Simulation summary

crystal; space group; case; functional; remark; result; observed
rocksalt barium monoselenide; -; external pressure of 0.5 GPa; HSE06@PBE; -; calculated bandgap 2.79 eV; BaSe (Fm-3m) at ambient pressure: band gap 3.6 eV
tetragonal Zr2GeSiS2; #115; (001)-plane biaxial strain: -1.6%; DFT (PBEsol); without LO-TO splitting; highest Γ-point phonon frequency 348 cm-1; -
YSc3Al3N7; R3m; -; PET-OMAD-S (machine-learned potential); -; V/N 10.3 Å³/atom; -
monoclinic Pt4MoTaSi6; #6; uniaxially strained by +1.6% along [001]; DFT (PBE); -; V/N 15.3 Å³/atom; -
hexagonal VZr2N3; #187; -; DFT-LDA; -; V/N 10.7 Å³/atom; -
monoclinic Bi3AgNa2S6; #12; (001)-plane biaxial strain: +1%; r2SCAN meta-GGA; doubtful; orientationally averaged effective hole mass (harmonic average) 0.517 m_0; -
tetragonal RuTiSr2O6; #123; (100)-plane biaxial strain: -2.4%; r2SCAN meta-GGA; -; V/N 11.7 Å³/atom; -
Cu2CaSnSe4; I-42m; -; PBE+D3(BJ); -; V/N 25.6 Å³/atom; -
FeCoNi; Imm2; -; DFT (PBEsol); -; formation energy per atom 0.02 eV atom⁻¹; -
51R-carborundum; -; -; r²SCAN+rVV10; -; calculated minimum direct band gap 3.486 eV; SiC (3C, F-43m): smallest direct gap 6.0 eV (298 K)
Cd6As3Sb; R-3m; -; revTPSS; -; DOS within ~0.2 eV of EF 0.217 states/eV per atom; -
trigonal Sn2SSe3; #164; P-3m1-ordered, unlike-pair fraction 12%; PBEsol+D3(BJ); doubtful: it relaxed to a cell whose proportions differ from the given one's by over 8%; V/N 23.3 Å³/atom; -
tetragonal lead titanium oxide; -; (110)-plane biaxial strain: -2%; HSE06 hybrid DFT; -; calculated bandgap 2.77 eV; -
monoclinic Nb3TaN4; #12; external pressure of 2.5 GPa; SCAN; -; DOS within ~0.2 eV of EF 0.359 states/eV per atom; -
hexagonal Mn2Nb; #194; -1.5% strain along [11-20], no Poisson relaxation; DFT (PBE); -; "DOS within ~0.4 eV of EF 1.456 states/eV per atom; spin polarization around the Fermi energy 0.14 %; largest local spin magnetic moment μ_spin 0.419 Bohr magnetons; E_strain 3.262 meV atom⁻¹; axial stress under uniaxial loading (tensile positive) -5.166 GPa"; -
RuNiCu; I4mm; +0.5% uniaxial strain along [100]; DFT (PBE); -; V/N 12.4 Å³/atom; -
monoclinic CoAgAs2O7; #4; -; PBE+U; -; net spin moment 0.18 μB per atom; -
wurtzite CuCl; P63mc; -; DFT (PBE); -; conduction-band effective mass 0.19 m_0; CuCl (phase not stated): electron mass 0.43 m_e (derived from exciton-electron collision model and exciton reduced mass 0.39, H-band luminescence shift)
rhombohedral Cu3AuOS; #160; -; HSE06 hybrid DFT; -; calculated bandgap 2.47 eV; -
rock-salt ZrN; Fm-3m; -; DFT-LDA; -; "elastic modulus C44 123.8 GPa; νH 0.255; polycrystalline P-wave velocity 8.198 km/s; speed of sound (shear waves, polycrystal) 4.699 km/s; elastic-constant Debye temperature TD 686.0 K"; C44 138 GPa (rock salt), Poisson's ratio 0.25, Debye temperature 515 K (B1, calorimetric, computed per mole of metal atoms, not per mole of all atoms, low-temperature specific heat)
GaAlP2; R3m; -; revTPSS; -; V/N 20.4 Å³/atom; -
wurtzite cadmium(II) selenide; -; uniaxially strained by +2% along [0001]; Stillinger-Weber (force field); -; V/N 28.0 Å³/atom; unstrained CdSe (P63mc): volume 28.05 Å³/atom (diffraction)
monoclinic Al3Cu3MoNb; #6; strained +1.5% in shear between [100] and [010]; DFT (PBE); -; "average nearest-neighbor distance ⟨dNN⟩ 2.640 Å; min. Cu–1NN distance 2.571 Å; largest Cu–ligand distance in the first coordination shell 2.937 Å"; -
trigonal Cd2SrAs2; #164; (0001)-plane biaxial strain: -1.2%; PET-MAD-S 1.6 (machine-learned potential); without LO-TO splitting; highest Γ-point phonon frequency 167 cm-1; -
AuInSSe; P3m1; -; PBE+D3(BJ); -; avg. Fermi velocity vF 4.079 10⁵ m/s; -
tetragonal yttrium oxyselenide; #139; -; DFT (PBEsol); -; V/N 17.2 Å³/atom; -
rhombohedral Zn2Mg3S3Se2; #160; -; DFT-LDA; doubtful: it includes the strain energy of another functional's geometry; formation energy per atom -1.19 eV atom⁻¹; -
trigonal AlBaSiH; #156; (10-10)-plane biaxial strain: +3%; PET-OMAD-S+D3(BJ) (machine-learned potential); -; "E_strain 10.34 meV atom⁻¹; half-trace of the in-plane stress tensor (compression negative) 2.682 GPa"; -
orthorhombic TaMoCSn; #25; -; DFT (PBEsol); -; "DOS within ~0.2 eV of EF 0.508 states/eV per atom; avg. Fermi velocity vF 3.716 10⁵ m/s"; -
trigonal MgHgS2; #156; -; PET-OMat-S (machine-learned potential); -; frequency of the lowest Γ-point optical mode (negative values denote imaginary frequencies) 52.76 cm-1; -
monoclinic tantalum(V) oxide; #11; -; PBE+D3(BJ); "doubtful; without LO-TO splitting"; highest Γ-point phonon frequency 959 cm-1; -
tetragonal barium tritelluride; #113; -; HSE06@PBE; -; calculated bandgap 1.13 eV; -